Computed values

Formula  Symmetry  Case  Method  Remark  Result  lab value
Ag-Al compound AgAl7  No. 166  (11-20)-oriented surface, 5.7 Å film  hybrid DFT (HSE06)  doubtful: it includes the strain energy of another functional's geometry  surface formation energy 0.95 J/m^2  -
stannite Cu2ZnGeSe4  -  vanadium-for-Cu substitution, 1 in 8  hybrid DFT (HSE06)  doubtful: the moment doesn't fit the electron count, so bands are partly filled on this k-mesh  calculated largest eigenvalue gap in the neighborhood of the Fermi level 0.657 eV; calculated HOMO-LUMO gap 0.000 eV; M_tot per cell 3.25 Bohr magnetons; highest spin magnetic moment among all atomic sites 2.539 Bohr magnetons  undoped Cu2ZnGeSe4 (phase not stated): band gap = 1.63 eV (direct)
Sc-Ag-In compound Sc3AgIn2  No. 123  (110)-oriented surface, 7.1 Å film  DFT (PBEsol)  -  work function φ 3.88 eV  -
SrAlSiH  P3m1  (11-20) surface, 16.8 Å film  HSEsol  -  calculated Eg 1.12 eV  bulk SrAlSiH (P3m1): band gap = 0.63 eV (powder, optical absorption)